Computed values

r2SCAN+rVV10 gives B4 MgS a volume per atom of 22.5 Å^3/atom. Measurements on MgS (Fm-3m) find a volume of 17.61 Å³/atom (diffraction).
r²SCAN predicts that the (201) surface plane of Li2WReN4 (space group Pmma) has a surface energy of 1.69 J/m².
r²SCAN predicts that the (121) surface of MnCo2B (space group Pnma) has an E_vac − EF of 4.75 eV.
vdW-DF-cx predicts that HfSiTe4 (space group Cmc21) has a heat of formation of -0.43 eV/atom.
r²SCAN gives the (0001) surface plane of Fe3GaGe2 (space group P6/mmm) an E_vac − EF of 5.09 eV.
r2SCAN+U gives Ge2VO6 (space group C2/c) a maximum local magnetic moment of 0.80 μ_B, a spontaneous magnetization of 0.10 T and a lowest energy among non-FM spin configurations, referenced to FM of 1 meV per magnetic atom.
r²SCAN gives the (001) surface plane of BaLaZr2AsO5 (space group P4/nmm) a surface energy of 0.70 J/m².
r2SCAN with independent particles and HSE06's gap, at 589 nm predicts that SiC (space group Pnma) (gap: HSE06, wavelength: 589, thickness: 500) has a n at 589 nm (for ħω < direct Eg) of 2.57 and a birefringence at 589 nm (if below the direct band gap) of 0.062.
r²SCAN gives LuV31C31H (space group Cm) a bulk modulus B of 296 GPa.
r²SCAN gives Sr6YAl(BO3)6 (space group R-3) a magnetization M of 0.00 μ_B/atom.
G0W0@r2SCAN gives LiMgCdGaO4 (space group Pc) a calculated difference between the direct and fundamental G0W0 band gaps without excitonic effects of 0.02 eV.
r2SCAN+rVV10 predicts that FrLuO2 (space group R-3m) has a modulus of rigidity of 53 GPa and a modulus of elasticity of 134 GPa.
GGA-PBEsol predicts that Hf2Zr2WC5 (space group P63/mmc) has a modulus of rigidity of 195 GPa and a modulus of elasticity of 471 GPa.
r²SCAN gives the (12-31) surface plane of Nb2Fe9Ni3P7 (space group P-6) (remark: on the FeP2 side of (12−31), next to Fe and Nb) a DFT-r2SCAN reaction barrier for H2O dissociation from the adsorbed molecular precursor of 0.47 eV, a r2SCAN transition-state energy for H2O dissociation of -0.38 eV and a dissociative chemisorption energy of H2O with fragments on neighbouring sites at the r²SCAN level of -2.05 eV.
r²SCAN predicts that hP12-WB2 has a density of 12.45 g cm⁻³, an energy relative to the most stable decomposition products of 34 meV per atom, an energy of cohesion of 7.12 eV/atom and a total DOS at the Fermi energy of 0.25 per eV per atom. As measured, WB2 (hexagonal) has a density of 12.75 g/cm³.
r2SCAN+rVV10 predicts that Pb4La2SnTe9 (space group C2/m) has a magnetization M of 0.00 μ_B/atom.
r²SCAN predicts that the (001) surface plane of Th4N5H (space group P2/m) has a surface energy of 0.75 J/m².
r²SCAN gives BaSrMg4N4 (space group P-3m1) a heat of formation of -0.82 eV/atom.
r2SCAN+rVV10 gives the (12-32) surface plane of Ag2CdSn3Se2S6 (space group R-3m) a surface energy of 0.61 J/m².
r²SCAN predicts that Ta2NiPt3 (space group Pmmm) has a bulk modulus B of 259 GPa.
r²SCAN gives SmZrO2N (space group Pmn21) a density of 7.08 g cm⁻³ and an energy relative to the most stable decomposition products of 31 meV per atom.
r²SCAN gives TiAu2Al5 (space group Pmma) a density of 7.45 g cm⁻³, an energy relative to the most stable decomposition products of 219 meV per atom, an energy of cohesion of 3.96 eV/atom and a total DOS at the Fermi energy of 0.37 per eV per atom.
r²SCAN gives the (110) surface plane of CoCuZnGa (space group F-43m) a surface energy of 1.27 J/m².
HSE06 predicts that Sr23Si8TeO40 (space group P2) has a calculated VBM–CBM gap of 2.93 eV.